Simulation summary

monoclinic ordered Mg0.8Zn0.2O (space group No. 15); DFT-HSE06; volume: 9.4 Å³/atom
orthorhombic dysprosium ruthenium beryllium boride DyRuBeB (space group No. 19); DFT-r2SCAN; volume: 13.3 Å³/atom
purple plague (gold dialuminide); revTPSS; volume: 18.1 Å³/atom; vs observed: volume = 18.00 Å³/atom (diffraction)
triclinic CoGa3(BO3)4 (space group No. 2); DFT-r2SCAN; volume: 8.4 Å³/atom
orthorhombic barium vanadium arsenide Ba2VAs3 (space group No. 62); DFT-r2SCAN; volume: 30.4 Å³/atom
Ni4Zn2AlGe (space group R-3m); DFT-r2SCAN; volume: 11.7 Å³/atom
cubic perovskite SrTaO3 (space group Pm-3m); DFT-r2SCAN; volume: 13.1 Å³/atom
trigonal potassium niobium chloride KNb3Cl8 (space group No. 156); r2SCAN+rVV10; volume: 25.8 Å³/atom